Calculated properties

compound & space group & case & functional & remark & result & observed \\
\hline
CaZrO & P-3m1, No. 164 & - & r²SCAN & the magnetic order is undecided & net magnetic moment μ 0.06 μB/atom & - \\
ErCrCoSi₂ & Cmme, No. 67 & - & r²SCAN & 4f moments left out; the magnetic order is undecided & net magnetic moment μ 0.07 μB/atom & - \\
Fr₂NaInCl₆ & Fm-3m, No. 225 & compare: mixture & GGA-PBEsol & - & GGA-PBEsol atomic volume 29.50 Å³ per atom; PBEsol formation energy -1.701 eV per atom & - \\
Ga₂HfO₅ & P-1, No. 2 & - & r²SCAN & - & mass per unit volume 6.95 g/cm^3; energy above the convex hull of competing phases 104 meV per atom; crystal binding energy relative to isolated atoms 5.91 eV per atom & - \\
PtAgC & C2/m & - & r²SCAN & - & mass per unit volume 12.22 g/cm^3; energy above the convex hull of competing phases 84 meV per atom; crystal binding energy relative to isolated atoms 5.36 eV per atom; density of states at the Fermi level 0.29 per eV per atom & - \\
Zn₂Ga₃Ge₅ & P-3m1, No. 164 & - & r²SCAN & - & mass per unit volume 5.73 g/cm^3; energy above the convex hull of competing phases 51 meV per atom; crystal binding energy relative to isolated atoms 3.03 eV per atom; density of states at the Fermi level 0.16 per eV per atom & - \\
3R-CuGaO₂ & - & - & r2SCAN+rVV10 & - & cell volume per atom 10.8 Å³ per atom & volume 11.32 Å³/atom (diffraction) \\
CaScGaH₂ & I4mm, No. 107 & - & r²SCAN & - & ΔE_f -0.63 eV per atom & - \\